First-principles data

| crystal | symmetry | system | functional | remark | result | measured |
|---|---|---|---|---|---|---|
| zinc-blende InP | - | +1.6% uniaxial strain along [110] | GGA-PBEsol | without LO-TO splitting | highest Γ-point phonon frequency 296 cm-1 | InP (F-43m): highest zone-centre phonon 304 cm⁻¹ (at room temperature, by Raman scattering, on a single crystal) |
| Au1 In1 Zr1 | F$\bar{4}$3m, #216 | - | GGA-PBEsol | - | theoretical band gap 0.47 eV | - |
| B1 Na1 O2 | Cmc2$_{1}$, #36 | +3% uniaxial strain along [010] | vdW-DF3-opt2 | doubtful: it relaxed to a cell whose proportions differ from the given one's by over 8% | strain energy 2.572 meV/atom; uniaxial tensile stress (negative in compression) 2.231 GPa | - |
| Bi3 Sc1 Se3 Te3 | R3m, #160 | - | optPBE-vdW | - | formation energy from the elements -0.56 eV per atom | - |
| Cd2 Hg1 S2 Te1 | P3m1, #156 | - | Stillinger-Weber (force field) | - | isotropic shear modulus μ (Hill approximation) 25.28 GPa; polycrystalline Young's modulus (Hill) 65.63 GPa; elastic stiffness constant C$_{11}$ 88.16 GPa; elastic stiffness constant C$_{12}$ 37.28 GPa; elastic stiffness constant C$_{13}$ 34.96 GPa; elastic stiffness constant C$_{33}$ 97.04 GPa | - |
| Cd4 S5 Se3 Zn4 | P3m1, #156 | - | r2SCAN meta-GGA | - | V/N 23.6 A^3/atom | - |
| H4 Sn1 | C2/c, #15 | at 3 GPa | PET-OMat-S+D3(BJ) (machine-learned potential) | - | V/N 11.0 A^3/atom | - |
| CaRh3SnGe | P-6m2 | - | r²SCAN+D3(BJ)+SOC | - | theoretical band gap 0.00 eV | - |
| Co1 K1 Te2 | R3m, #160 | - | GGA-PBEsol | - | formation energy from the elements -0.43 eV per atom | - |
| Mo2 Se1 Te3 | Pm, #6 | +3% uniaxial strain along [100] | rVV10 | - | density of electronic states g(E) within roughly 0.2 eV on either side of the Fermi level 0.422 states/eV per atom; strain energy 6.974 meV/atom; uniaxial tensile stress (negative in compression) 2.817 GPa | - |
| F4 In1 Lu1 | C2/c, #15 | - | HSE06 hybrid DFT | - | theoretical E$_{g}$ (direct) 3.487 eV | - |
| Al4 As3 In2 N3 | P3m1, #156 | - | DFT-LDA | - | density of electronic states g(E) within roughly 0.4 eV on either side of the Fermi level 0.079 states/eV per atom | - |
| Ge1 Li1 P1 | R3m, #160 | - | GGA-PBEsol | - | wavenumber of the lowest-lying optical phonon at the Brillouin zone centre (negative if imaginary) 171.4 cm-1; c-axis phonon thermal conductivity κ$_{ph}$ at T = 300 K 1.897 W/(m·K) | - |
| In1 Sc3 Se6 Tl2 | C2/m, #12 | - | HSE06 hybrid DFT | - | theoretical E$_{g}$ (direct) 1.494 eV; hole effective mass (harmonic mean over directions) 0.227 mₑ | - |
| In1 Si5 | P4/mmm, #123 | - | HSE06 hybrid DFT | - | wavenumber of the lowest-lying optical phonon at the Brillouin zone centre (negative if imaginary) 21.21 cm-1 | - |
| F6 Pd1 Rb2 | Fm$\bar{3}$m, #225 | - | r2SCAN meta-GGA | - | V/N 17.2 A^3/atom | volume 17.48 Å³/atom (diffraction) |
| CdGa2SiO6 | R3 | - | optB88-vdW | - | average electron effective mass 0.22 mₑ | - |
| Al3 Hf3 Pt1 Si2 | P$\bar{6}$2m, #189 | - | rVV10 | - | density of electronic states g(E) within roughly 0.2 eV on either side of the Fermi level 0.746 states/eV per atom | - |
| Mo1 S3 Te1 Zr1 | P3m1, #156 | - | BEEF-vdW | - | density of electronic states g(E) within roughly 0.2 eV on either side of the Fermi level 0.722 states/eV per atom; largest local spin magnetic moment μ$_{spin}$ 0.000 Bohr magnetons | - |
| Ba1 In2 O4 | Fd$\bar{3}$m, #227 | at 6 GPa | r²SCAN+D3(BJ) | - | V/N 15.2 A^3/atom | Ba1 In2 O4 (P21/c) at ambient pressure: volume 14.68 Å³/atom (diffraction) |
| Ga2 Ru1 | Fddd, #70 | at 3 GPa | PET-OMat-S (machine-learned potential) | without LO-TO splitting | highest Γ-point phonon frequency 284 cm-1 | - |
| Cs2 S1 Sb2 Se1 Te2 | P1, #1 | - | GGA-PBEsol | - | V/N 40.6 A^3/atom | - |
| Bi1 O3 Y1 | R$\bar{3}$, #148 | at 2 GPa | GGA-PBEsol | - | V/N 14.9 A^3/atom | - |
| Ba4 S1 Te3 | Pm$\bar{3}$m, #221 | - | HSE06 hybrid DFT | - | theoretical band gap 2.46 eV | - |